How well do first-principles methods describe ErPdSb (F-43m)?

Young's modulus: calculated: PBE0 131 GPa; HSE06+D3 149 GPa; r²SCAN0 139 GPa; DFT-PBEsol 131 GPa; rev-vdW-DF2 120 GPa; DFT-HSE06 130 GPa; r²SCAN+rVV10 133 GPa; SCAN 142 GPa; LAK 118 GPa; DFT (LDA) 139 GPa; DFT-r2SCAN 128 GPa; AM05 132 GPa; BLYP 95.1 GPa; DFT-PBE 115 GPa | lab: 123 GPa (half-Heusler, polycrystal, spark plasma sintered, PEM)
Band gap: calculated: PBEsol+SOC 0.00 eV; WC 0.00 eV; DFT-PBEsol 0.00 eV; LDA+U 0.00 eV; MS-B86bl 0.00 eV; r²SCAN+SOC 0.00 eV; DFT-r2SCAN 0.00 eV | lab: 0.28 eV (polycrystal, Arrhenius slope of high-temperature resistivity)
Lattice constant a: calculated: BLYP 6.679 Å; PBE0 6.512 Å; PBE+D3 6.48 Å; DFT (LDA) 6.401 Å; DFT-r2SCAN 6.518 Å; DFT-PBEsol 6.512 Å; optB88-vdW 6.55 Å; HSEsol 6.448 Å; DFT-PBE 6.562 Å; r²SCAN+D4 6.499 Å; DFT-HSE06 6.512 Å; AM05 6.46 Å; rev-vdW-DF2 6.518 Å; SCAN 6.462 Å | lab: 6.472 Å (single crystal, single-crystal X-ray diffraction)